anatase-type ZrO2 (I41/amd) by HSE06@PBE => theoretical Eg (direct) 6.095 eV; vs expt.: ZrO2 (monoclinic, P21/c): smallest direct gap = 5.3 eV (electron energy loss spectroscopy)
Ru2Rh2Cu2AlGa (P4mm) by DFT (PBEsol) => cell volume per atom 12.9 Å³ per atom